First-principles data

1. InAu2Bi (#6): HSEsol (remark: doubtful: it relaxed to a cell whose proportions differ from the given one's by over 8%) theoretical band gap Eg 0.00 eV
2. Ga3Al3TeSe2S3 (P31m), +2% biaxial strain in the (0001) plane: DSH+SOC theoretical band gap Eg 2.31 eV
3. orthorhombic tungsten phosphide, -1% [100] uniaxial strain: LDA theoretical band gap Eg 0.00 eV [experiment: unstrained WP (B31, Pnma): band gap = 0 eV (a metal, no gap)]
4. CuGaSeTe (#24), +0.8% biaxial strain parallel to (100): HSE theoretical band gap Eg 1.17 eV [experiment: CuGaSeTe (I-42d): band gap = 1.4 eV (film, optical transmittance and reflectance)]
5. Föppl-structure lithium peroxide, +3% shear deformation between [0001] and [11-20]: GGA-PBEsol theoretical band gap Eg 2.21 eV [experiment: unstrained LiO (P63/mmc): optical gap = 3.0 eV (powder, 295 K, UV/Vis diffuse reflectance)]
6. Ti4NbMo3C4 (#160): r²SCAN theoretical band gap Eg 0.00 eV
7. Cu3P (copper(I) phosphide) (#182): LDA (VWN) theoretical band gap Eg 0.00 eV
8. CsRbS (#166): HSE theoretical band gap Eg 2.88 eV